DFT results

At the HSEsol level, MgPd2Zn3 (No. 191) (remark: without LO-TO splitting) shows a maximum zone-center phonon frequency (no LO-TO splitting) of 288 cm⁻¹.

According to PBEsol, Ba2GaO6Ta (No. 225) (remark: without LO-TO splitting) has a maximum zone-center phonon frequency (no LO-TO splitting) of 787 cm⁻¹.

According to PET-OMAD-S (machine-learned potential), As6Ga5In3P2 (No. 160) (strained +3.6% in shear between [1-100] and [0001]) (remark: without LO-TO splitting) has a maximum zone-center phonon frequency (no LO-TO splitting) of 348 cm⁻¹.

At the PBEsol level, Au5BaZn (No. 119) (remark: without LO-TO splitting) shows a maximum zone-center phonon frequency (no LO-TO splitting) of 161 cm⁻¹.

According to PET-MAD-S 1.6 (machine-learned potential), BaGaGeZn2 (No. 119) (remark: without LO-TO splitting) has a maximum zone-center phonon frequency (no LO-TO splitting) of 161 cm⁻¹.

According to PBEsol, BaBr3 (No. 2) (remark: without LO-TO splitting) has a maximum zone-center phonon frequency (no LO-TO splitting) of 220 cm⁻¹.

According to MACE-MPA-0 (machine-learned potential), Bi2Ga2In3P3 (No. 160) (remark: without LO-TO splitting) has a maximum zone-center phonon frequency (no LO-TO splitting) of 358 cm⁻¹.

At the PBEsol+D3(BJ) level, antifluorite Mg2Si (+1% (111) biaxial strain) (remark: without LO-TO splitting) shows a maximum zone-center phonon frequency (no LO-TO splitting) of 304 cm⁻¹. As measured, unstrained Mg2Si (Fm-3m) has a highest zone-centre phonon of 266.9 cm⁻¹ (300 K, infrared-active TO mode).

At the PBEsol level, HgPbSSe (No. 156) (remark: without LO-TO splitting) shows a maximum zone-center phonon frequency (no LO-TO splitting) of 282 cm⁻¹.

At the PET-OMAD-S (machine-learned potential) level, AlMgZn (No. 216) (remark: without LO-TO splitting) shows a maximum zone-center phonon frequency (no LO-TO splitting) of 242 cm⁻¹.

At the HSE06 level, CuSn (P21/m) (remark: without LO-TO splitting) shows a maximum zone-center phonon frequency (no LO-TO splitting) of 190 cm⁻¹.

At the r2SCAN level, chalcopyrite AgInTe2 (-2.4% biaxial (100) strain at constant perpendicular cell length) (remark: without LO-TO splitting) shows a maximum zone-center phonon frequency (no LO-TO splitting) of 177 cm⁻¹. As measured, unstrained AgInTe2 (I-42d) has a highest zone-centre phonon of 168 cm⁻¹ (far-infrared reflectivity).

At the PBEsol level, Ge2Si7Sn (No. 160) (remark: without LO-TO splitting) shows a maximum zone-center phonon frequency (no LO-TO splitting) of 484 cm⁻¹.

At the PBEsol level, Ni2ReTi3 (No. 123) (-1.5% [100] uniaxial strain) (remark: without LO-TO splitting) shows a maximum zone-center phonon frequency (no LO-TO splitting) of 300 cm⁻¹.

At the rVV10 level, GaIn3S2Se2 (No. 160) (+1% (0001) biaxial strain) (remark: without LO-TO splitting) shows a maximum zone-center phonon frequency (no LO-TO splitting) of 263 cm⁻¹.

At the PET-OMat-S (machine-learned potential) level, VWIrNi (Pmmm) (remark: without LO-TO splitting) shows a maximum zone-center phonon frequency (no LO-TO splitting) of 265 cm⁻¹.